Computed values

formula & space group & case & functional & remark & result & lab value \\
\hline
BaSe$_3$ & P-42$_1$m, No. 113 & under uniaxial strain of -3% in the [100] direction & DFT-LDA & - & energy relative to the unstrained cell 3.404 meV/atom; uniaxial stress, positive in tension -1.346 GPa & - \\
fluorite-type CoSi2 & Fm-3m & - & MS2 & - & volume 12.7 Å³/atom & volume = 12.87 Å³/atom (diffraction) \\
CuSn$_2$ & Cmmm, No. 65 & - & DFT (PBEsol) & - & density of states within about 0.2 eV of the Fermi level 0.442 states/eV per atom & - \\
Mg$_2$LaCo$_9$ & R-3m, No. 166 & - & LAK & doubtful & magnetic moment 1.18 μB/atom & - \\